As measured, NiO (Fm-3m) has a band gap of 4.3 eV (rocksalt (cubic)). PBE0 predicts that NiO (Fm-3m) (on the r2SCAN+U structure) has a theoretical bandgap of 5.2 eV. Experimentally, Hg2SO4 (P2/c) has a = 6.277, b = 4.429, c = 8.36 Å (single crystal, 295 K, single-crystal X-ray diffraction, on the paper's own axes). SCAN predicts that Hg₂SO₄ (P2/c) has a cell length a of 6.272 angstrom, a lattice constant b of 4.440 angstrom, a lattice parameter c of 8.386 angstrom and an interaxial angle β of 91.61 degrees.